{"formula": "WMnB8", "sg": "P2/m", "xc": "GGA-PBE", "density [g/cm³]": 6.734, "mean distance to the nearest neighbour [Å]": 1.834, "lattice constant a [Å]": 4.834, "lattice constant b [Å]": 2.970, "lattice constant c [Å]": 5.586, "β of the conventional cell [°]": 90.01}
{"formula": "ZnNaAs", "sg": "P4/nmm, tetragonal", "case": "biaxial ε_∥ = +1.5%, (001) plane", "xc": "r²SCAN", "calculated smallest direct gap [eV]": 0.745}
{"formula": "1T-TaSe2", "case": "ε_biax = +2% in the (0001) plane, all other strains zero", "xc": "rev-vdW-DF2", "density of states within about 0.2 eV of the Fermi level [states/eV per atom]": 0.576, "mean Fermi velocity [10⁵ m/s]": 4.748, "energy relative to the unstrained cell [meV/atom]": 8.474, "mean in-plane stress, positive in tension [GPa]": 3.008}
{"formula": "ordered W0.5Mo0.5S2", "case": "isolated sheet", "xc": "GGA-PBE", "ionization potential [eV]": 5.8}
{"formula": "alpha-CTa2", "sg": "P-3m1", "xc": "GGA-PBEsol", "remark": "doubtful", "Drude plasma energy (mean over directions) [eV]": 3.594, "Drude plasma energy (in the basal plane) [eV]": 3.499}
{"formula": "Y2FeAlO6", "sg": "Fm-3m", "xc": "GGA-PBE", "density of states within about 0.2 eV of the Fermi level [states/eV per atom]": 0.398, "spin polarisation near the Fermi level [%]": -100, "largest spin moment on one atom [μB]": 0.873}
{"formula": "YSc2InN4", "sg": "P2/m", "case": "+3.6% biaxial strain in the (001) plane", "xc": "r²SCAN", "longest distance from Y to its first shell of neighbours [Å]": 2.425, "strain normal to the (001) plane [%]": -1.677}
{"formula": "ordered SbTe0.5Se0.5", "sg": "P3m1, trigonal", "xc": "optB88-vdW", "remark": "doubtful: the gap is so narrow that the bands may be crossed or inverted", "calculated band gap [eV]": 0.1}
{"formula": "Al5Cu3Ru2", "sg": "P4/mmm, tetragonal", "xc": "GGA-PBE", "lowest optical phonon at the zone centre (negative if imaginary) [cm⁻¹]": 78.83}
{"formula": "4H-SiC", "sg": "P63mc, hexagonal", "case": "uniaxial strain ε = +2.4% along [1-100]", "xc": "r²SCAN", "lowest optical phonon at the zone centre (negative if imaginary) [cm⁻¹]": 198.0}
{"formula": "CsPt2S3", "sg": "R-3m", "xc": "r²SCAN", "mean electron mass [electron masses]": 0.53}
{"formula": "Co6TaGe6", "sg": "P6/mmm, hexagonal", "xc": "r²SCAN", "density of states within about 0.4 eV of the Fermi level [states/eV per atom]": 0.577}
{"formula": "wurtzite-derived orthorhombic SnZnN2", "sg": "Pna21, orthorhombic", "xc": "GGA-PBE", "density [g/cm³]": 6.360, "mean distance to the nearest neighbour [Å]": 2.069, "lattice constant a [Å]": 5.897, "lattice constant b [Å]": 6.796, "lattice constant c [Å]": 5.528, "mean distance from the Sn site to its 4 nearest neighbours [Å]": 2.086, "experiment": "SnZnN2 (Pna21): a = 5.954 Å (film, synchrotron XRD, on the paper's own axes)"}
{"formula": "PtSn2S6", "case": "sheet", "xc": "revTPSS", "electron affinity [eV]": 4.8}
{"formula": "ordered Hf0.25Ti0.75O2", "sg": "Pm, monoclinic", "case": "biaxial ε_∥ = -2%, (001) plane", "xc": "GGA-PBE", "mean electron mass [electron masses]": 2.24}
{"formula": "Nb3Ge", "sg": "Pm-3n", "case": "on the lattice of V3Ge", "xc": "r2SCAN+rVV10", "density of states within about 0.2 eV of the Fermi level [states/eV per atom]": 0.979}